[r2SCAN] high-temperature BaGeO₃: theoretical VBM–CBM gap = 4.38 eV
[r2SCAN] NbMnBe (space group Pnma): net magnetization = 0.00 μB per atom
[r²SCAN+rVV10] MoVKCl₆ (space group P3): largest atomic magnetic moment = 2.24 μ_B, net magnetization = 0.00 T
[r²SCAN+rVV10] Hg₃Pb₇S₁₀ (space group C2/m): net magnetization = 0.00 μB per atom
[r²SCAN+rVV10] HgTl₂Se₄ (space group Pmn2₁): volume = 29.2 Å^3/atom
[r²SCAN+rVV10] AlCsGe₃O₈ (space group P4₂/m): density = 5.94 g/cm^3, decomposition energy (negative if stable) = 50 meV/atom, cohesive energy = 5.22 eV/atom
[r²SCAN+rVV10] Cu₅Mn₂GeAs₂ (space group I4/mmm): volume = 13.7 Å^3/atom
[r2SCAN] Mn₆MgSi₆ (space group P6/mmm): density = 5.11 g/cm^3, cohesive energy = 4.03 eV/atom, N(EF) = 0.437 per eV per atom
[r²SCANh] Ga₂ZnGeN₄ (space group I4̄2m): theoretical VBM–CBM gap = 2.89 eV; vs lab value: Ga2ZnGeN4 (alloy, P63mc): band gap 3.02 eV
[r²SCAN+U+rVV10] CrWCl6 (space group Pmma): volume = 24.3 Å^3/atom
[HSE06] TcCsBr₃ (space group Pm3̄m): theoretical VBM–CBM gap = 2.71 eV
[r²SCAN+rVV10] PdNa₂Br₅ (space group C2/c): net magnetization = 0.00 μB per atom
[r²SCAN+D4] S3O4F6 (space group C2): formation energy per atom = -1.46 eV/atom
[r2SCAN] AcAsTe (space group Pnma): formation energy per atom = -1.49 eV/atom
[r2SCAN] Ni₂CoHf (space group P6₃/mmc) (remark: the magnetic order is undecided): net magnetization = 0.21 μB per atom
[PBE] GaNb₄Ti₅ (space group R3̄m): net magnetization = 0.00 μB per atom
[r2SCAN] Bi₂Lu₂SrBa₃O₁₂ (space group P4̄m2): theoretical VBM–CBM gap = 2.37 eV
[r²SCAN+rVV10] VKBr₃ (space group P6₃/mmc): density = 3.85 g/cm^3, cohesive energy = 3.62 eV/atom
[r2SCAN] pseudolyonsite (V₂Cu₃O₈): density = 4.68 g/cm^3, decomposition energy (negative if stable) = 1 meV/atom, cohesive energy = 5.08 eV/atom; vs lab value: V2Cu3O8 (mcbirneyite, P-1): density 4.5 g/cm³ (calculated from X-ray cell)
[PBE] AlZrSc₄Si₄ (space group Cmcm): formation energy per atom = -0.74 eV/atom
[r²SCAN with the coupling to phonons] fluorite-type NbH₂ (space group Fm3̄m): Sommerfeld constant γ from r2SCAN = 3.12 mJ/(mol K²)
[PBE] TbAsS (space group Pnma): volume = 21.1 Å^3/atom
[G0W0 with the Bethe-Salpeter equation (from r²SCAN)] Na₂RbBP₂ (space group I4/mmm): theoretical G0W0+BSE optical gap = 2.76 eV, G0W0-BSE energy of the first direct exciton = 2.76 eV, theoretical exciton binding energy included in the optical gap = 0.63 eV
[PBE] double perovskite InKCs₂F₆: density = 4.21 g/cm^3, decomposition energy (negative if stable) = -40 meV/atom, cohesive energy = 3.91 eV/atom
[PBE] TaHfInO₆ (space group P1̄): volume = 12.6 Å^3/atom
[r2SCAN] Co₃Fe₃SiP₂ (space group P6̄2m): net magnetization = 0.95 μB per atom
[r²SCAN+U] PbTiO3 (space group Fd-3m): formation energy per atom = -2.35 eV/atom; vs lab value: PbTiO3 (macedonite, P4mm): formation enthalpy -1198.7 kJ/mol (298.15 K)
[r²SCAN+U] VCoO₄ (space group Cmcm): formation energy per atom = -1.81 eV/atom
[optB86b-vdW] 2H-TaS₂ (space group P6₃/mmc): formation energy per atom = -1.13 eV/atom; vs lab value: formation enthalpy -354 kJ/mol (powder, Kubaschewski's thermochemical tables)
[r2SCAN] Pt₄RhMg₅ (space group P4/mmm), spin-unpolarized: formation energy per atom = -0.82 eV/atom
[PBE] Hf₅Ca₂O₁₂ (space group P1), spin-unpolarized: formation energy per atom = -3.38 eV/atom
[r2SCAN] CuLi₂BN₂ (space group P4₂/mnm): theoretical VBM–CBM gap = 2.46 eV